Simulation summary

hexagonal magnesium hafnium cobalt boride Mg$_{16}$Hf$_{15}$CoB$_{64}$ (space group P6/mmm)
functional: r²SCAN
remark: the magnetic order is undecided
net magnetic moment: 0.03 μB per atom

orthorhombic rubidium gallium oxide RbGa$_3$O$_5$ (space group Pmma), hydrogen interstitial (H$_{\mathrm{i}}$)
functional: a hydrogen-like model (on r2SCAN's band mass)
remark: a hydrogen-like estimate
defect's donor level, below the conduction-band bottom: 0.04 eV
defect's deepest level, from the nearer band edge: 0.04 eV

monoclinic Lu$_2$O$_2$(CO$_3$) (space group C2/c)
functional: r²SCAN
net magnetic moment: 0.00 μB per atom

Sc2MgMn2Ni2Cu2Sb5 (space group R3m)
functional: r²SCAN
volume: 19.7 Å³ per atom

orthorhombic rubidium scandium oxide RbScO$_2$ (space group Pna2$_1$)
functional: r²SCAN
bulk modulus: 49 GPa

triclinic V$_2$O$_5$·3H$_2$O (space group P1)
functional: r2SCAN+rVV10
energy above competing phases: 40 meV/atom

rhombohedral La$_2$MgSiO$_6$ (space group R$\bar{3}$)
functional: HSE
computed least direct gap: 5.61 eV

monoclinic TaSbO$_4$ (space group Cc)
functional: r²SCAN
volume: 13.7 Å³ per atom
lab value: TaSbO4 (Pnna): volume = 13.37 Å³/atom (diffraction)

rhombohedral zinc tin telluride Zn$_2$Sn$_5$Te$_8$ (space group R$\bar{3}$m), (0001) facet
functional: r²SCAN
work function: 6.02 eV

monoclinic rubidium gadolinium scandium oxide Rb$_5$Gd$_2$Sc$_3$O$_{10}$ (space group C2/m)
functional: r2SCAN+rVV10
largest atomic moment: 6.85 μB
magnetisation: 0.00 T
lead of parallel spins over the best other order: -1 meV per magnetic atom

triclinic Ag$_2$Hg$_2$SiSeS$_4$ (space group P1)
functional: G0W0 with spin-orbit coupling
computed band gap: 1.40 eV

monoclinic lithium iridium oxide Li$_2$IrO$_3$ (space group C2/m)
functional: r²SCAN
density: 7.86 g/cm³
energy above competing phases: 20 meV/atom